Computed values

hexagonal InGaO3, r2SCAN-optimized structure / CAM-B3LYP / calculated Eg (direct): 6.59 eV [experiment: InGaO3 (β-Ga2O3 type, C2/m): band gap 3.3 eV (approximate)]
rhombohedral SbI3 (space group R-3) / B3LYP (remark: it relaxed far from the starting structure) / calculated Eg (direct): 3.79 eV [experiment: band gap 2.2 eV]
mixed-valence perovskite CsAuBr3, structure relaxed with r2SCAN+rVV10 / DD-RSH-CAM / calculated Eg (direct): 0.89 eV [experiment: band gap 1.6 eV (optical measurement)]
Fe2Ge3 (space group P-4c2, #116) / revPBE / calculated Eg (direct): 0.23 eV